DFT results

We ran a learned potential, on a structure that the potential relaxed and DFT didn't on the tantalum iridium silicide Ta$_{2}$Ir$_{5}$Si (space group Cmcm, No. 63) and found that its volume of the MLFF-optimized structure without DFT optimization is 14.53 Å^3/atom, its ΔE$_{f}$ with both energy and relaxation from an ML potential instead of DFT is -0.549 eV atom⁻¹ and its MLP-predicted formation energy with respect to competing phases for a structure relaxed by the MLP only, without DFT is 184 meV/atom.

When the calcium silver vanadium oxide CaAg$_{2}$VO$_{4}$ (space group P-1, No. 2) is calculated with r2SCAN+U, the net magnetization is 0.00 μB/atom.

We ran DFT (r2SCAN) on the nickel oxide Ni$_{3}$O$_{4}$ (space group Cmmm, No. 65) and found that its theoretical density is 5.84 g/cm3, its decomposition energy ΔE$_{d}$ (compound minus competing phases) is 10 meV/atom and its cohesive energy of the solid is 4.73 eV atom⁻¹.

We ran DFT (r2SCAN) on intermetallic CoZn$_{2}$In (space group P2$_{1}$/c, No. 14) and found that its maximum magnetic moment on an individual atom is 1.18 μ_B, its μ$_{0M}$ is 0.17 T, its magnitude of the spin polarisation P at the Fermi energy is 100 % and its ferromagnetic stabilization energy relative to the lowest competing magnetic order is 36 meV per magnetic atom.

When intermetallic YVCo$_{3}$ (space group Pmmn, No. 59) is calculated with PET-OMat, harmonic, on a structure that the potential relaxed and DFT didn't, the lowest zone-center optical phonon frequency (MLIP, imaginary shown as negative) is 30 1/cm, the ML-potential frequency of the top Gamma-point phonon excluding the LO shift is 296 1/cm, the phonon ω$_{min}$ over cell-doubling q (ML potential, < 0 if imaginary) is 14 1/cm, the wavenumber of the largest imaginary mode from a machine-learned force field (written as negative, 0 if absent) is 0 1/cm, the highest phonon frequency from a machine-learned interatomic potential is 313 1/cm and the average phonon frequency from a machine-learning interatomic potential is 170 1/cm.

We ran r2SCAN+U on Cu$_{2}$GeMnO$_{4}$ (space group I-4, No. 82) and found that its theoretical density is 5.37 g/cm3, its decomposition energy ΔE$_{d}$ (compound minus competing phases) is 104 meV/atom and its Fermi-level density of states is 0.01 per eV per atom.

We ran DFT (r2SCAN) on LaMnO$_{5}$Si (space group C2/c, No. 15) and found that its average volume per atom is 12.1 Å^3/atom.

We ran r2SCAN+U on Cu4O3(O2) (space group C2/c) and found that its average volume per atom is 10.2 Å^3/atom.

When the tantalum molybdenum carbide Ta$_{5}$MoC$_{4}$ (space group P4mm, No. 99) is calculated with DFT (r2SCAN), the theoretical density is 14.07 g/cm3, the cohesive energy of the solid is 8.19 eV atom⁻¹ and the Fermi-level density of states is 0.269 per eV per atom.

When ScBe3B2 (space group P6/mmm) (no spin) is calculated with DFT (r2SCAN), the theoretical density is 2.85 g/cm3, the cohesive energy of the solid is 4.73 eV atom⁻¹ and the Fermi-level density of states is 0.291 per eV per atom.

When Zn3NiTe5 (space group Pbam) is calculated with r2SCAN+rVV10, the average volume per atom is 26.1 Å^3/atom.

When dicesium oxide (space group P-3m1, No. 164) is calculated with r2SCAN+rVV10, the average volume per atom is 32.4 Å^3/atom. When Cs2O (R-3m) is measured, the volume is 33.10 Å³/atom (diffraction).